DFT results

Compound	Symmetry	Case	Functional	Remark	Result	experiment
InMg3N12S6Ti12	P-31m	-	DFT-r2SCAN	-	formation energy per atom -1.6 eV atom⁻¹	-
Al2GeLi2Te6	I-42d	-	r2SCAN+rVV10	-	mean atomic volume 30 Å³ per atom	-
CuMoO4-III	P-1	(001) surface, on: cation	r2SCAN+U	-	energy change upon H2O adsorption on a metal or metalloid ion -1.24 eV; energy change upon NH3 adsorption on a metal or metalloid ion -1.56 eV; cation-site adsorption energy of H2O relative to that of NH3 0.32 eV	-
gold	R-3m	-	r2SCAN+rVV10	-	shear modulus μ 18 GPa; elastic modulus 51 GPa	Au (Fm-3m): shear modulus 27 GPa, Young's modulus 74.5 GPa (electrodeposit)
CaMgMo6S8	P1	-	DFT-HSE06	-	calculated direct band gap 2.12 eV; calculated band gap in the presence of spin-orbit coupling 2.05 eV	-
Cl3GaNi12Te20	C2/m	-	r2SCAN+rVV10	-	crystallographic density Dx 6.64 g/cm³; ΔE vs. competing phases 33 meV atom⁻¹; cohesive energy Ec 3.56 eV atom⁻¹; DOS at EF 0.48 per eV per atom	-
Ac2O4Zn	Pnma	-	the study of doping limits (r2SCAN, against HSE06's band edges)	-	p-type doping limit above the VBM 1.10 eV; n-type doping limit below the conduction band minimum 0.50 eV	-
Ta3U	Fm-3m	(110) face	r2SCAN+rVV10	-	electron work function 4.2 eV	-
MoW2Zn	P4/nmm	-	DFT-r2SCAN	-	shear modulus μ 78 GPa; elastic modulus 208 GPa	-
NiPd3Sr5Zn	Cmc21	-	DFT-r2SCAN	-	shear modulus μ 19 GPa; elastic modulus 48 GPa	-
Ba3HN2O2P	C2/c	(111) face	HSE06, as a correction to r2SCAN	about 1.7 eV more on a face of like energy	HSE06 ionization potential of the most stable surface 2.36 eV; HSE06 electron affinity -1.29 eV	-
LiN3Sr2Ti	P4/nmm	-	DFT-HSE06	-	calculated E_gap 0.5 eV	-